At the PET-MAD-S 1.6 (machine-learned potential) level, PbGeSi₁₄ in P-42m, #111 ((100)-plane biaxial strain: -1%) shows a volume of 21.1 Å³/atom.

At the DFT-PBE level, L10 NiFe (15 GPa) shows a volume of 10.6 Å³/atom. In the lab, NiFe (P4/mmm) at ambient pressure shows a volume of 11.49 Å³/atom (diffraction).

According to PET-OMAD-S (machine-learned potential), ordered Mg₀.₅Zn₀.₅F₂ in Cmmm, #65 ((001)-plane biaxial strain: -0.75%) has a volume of 11.2 Å³/atom.

According to DFT (r2SCAN), Pd in Fm-3m has a volume of 15.0 Å³/atom. Measurements on it find a volume of 14.71 Å³/atom (diffraction).

At the MACE-MPA-0 (machine-learned potential) level, Sr2TiSnO6 in I4/m (+1.2% biaxial strain in the (001) plane) shows a volume of 13.1 Å³/atom.

At the DFT-PBEsol level, Pb₂Ru₂O₅ in P4/mmm, #123 shows a volume of 13.4 Å³/atom.

At the DFT (r2SCAN) level, rocksalt CsCl shows a volume of 43.0 Å³/atom. When it is measured, the volume is 43.24 Å³/atom (diffraction).

According to PET-MAD-S 1.6 (machine-learned potential), ordered Si₀.₅Ge₀.₃Sn₀.₂ in R3m, #160 (-2.4% [0001] uniaxial strain) has a volume of 23.4 Å³/atom.

At the PBE+U level, RbNiPbF7 in Cmcm shows a volume of 15.8 Å³/atom.

At the PBE+U level, Li₃Fe₄NiO₈ in C2/m, #12 shows a volume of 9.4 Å³/atom.

At the optB88-vdW level, rhombohedral graphite (C) in R-3m, #166 (R-3m (form 2) before relaxation) shows a volume of 8.8 Å³/atom. Experiment gives it a volume of 8.74 Å³/atom (diffraction).

According to DFT-PBE, Mn₂AlC₂ in Cmmm, #65 has a volume of 9.1 Å³/atom.

At the DFT (r2SCAN) level, rock-salt InN in Fm-3m shows a volume of 12.7 Å³/atom. When InN (P63mc) is measured, the volume is 15.39 Å³/atom (diffraction).

At the DFT-PBE level, ZnZrCSe in P3m1, #156 shows a volume of 20.0 Å³/atom.

According to SevenNet-l3i5 (machine-learned potential), Sn3Si in R3m has a volume of 31.8 Å³/atom.

At the DFT (r2SCAN) level, AgNbN₂ in R-3m, #166 shows a volume of 12.6 Å³/atom.

At the DFT-PBEsol level, In₅AlP₄As₂ in Cm, #8 ((001)-plane biaxial strain: +3%) shows a volume of 26.5 Å³/atom.

At the DFT-PBEsol level, CrMoO₆ in Imma, #74 (4.5 GPa) shows a volume of 12.8 Å³/atom.

At the DFT (LDA) level, BaSnS₂ in P2₁/c, #14 shows a volume of 27.3 Å³/atom. In experiments on it, the volume is 28.57 Å³/atom (diffraction).

At the DFT-PBEsol level, Ti4GeSi7 in C2 (-1.5% uniaxial strain along [001]) shows a volume of 13.9 Å³/atom.

According to rigid-ion Morse (force field), Sn₂GeSiO₈ in I-4, #82 has a volume of 10.5 Å³/atom.

At the PET-OMat-S (machine-learned potential) level, Ti₂IrPdSi₄ in Pm, #6 shows a volume of 14.7 Å³/atom.

According to PBE+U, AgFeTaO4 in P4322 has a volume of 13.2 Å³/atom.

According to DFT-PBE, BN in F-43m has a volume of 6.0 Å³/atom. In experiments on it, the volume is 5.91 Å³/atom (diffraction).

According to PET-OMAD-S (machine-learned potential), Pb₂CGe in R3m, #160 has a volume of 24.6 Å³/atom.

According to optB88-vdW, Ti2SiGe in Pmmm (at 10 GPa) has a volume of 14.5 Å³/atom.

At the MACE-MPA-0+D3(BJ) (machine-learned potential) level, KLaRu2O6 in Amm2 (+1.5% biaxial strain in the (001) plane) shows a volume of 12.6 Å³/atom.

According to DFT-PBEsol, Gd₂SeP in R-3m, #166 has a volume of 23.3 Å³/atom.

According to DFT-PBEsol, HfZr2TiO8 in P2/m (+1% biaxial strain in the (001) plane) has a volume of 12.1 Å³/atom.

At the DFT-PBE level, AuBiNb₂O₆ in Pmm2, #25 shows a volume of 14.0 Å³/atom.

At the PET-OMat-S (machine-learned potential) level, TaW₅N₆ in Pm, #6 ((001)-plane biaxial strain: -0.8%) shows a volume of 10.4 Å³/atom.

At the GFN1-xTB (tight binding) level, ordered AlP₀.₇₅Sb₀.₂₅ in R3m, #160 (-1% [0001] uniaxial strain) shows a volume of 22.1 Å³/atom.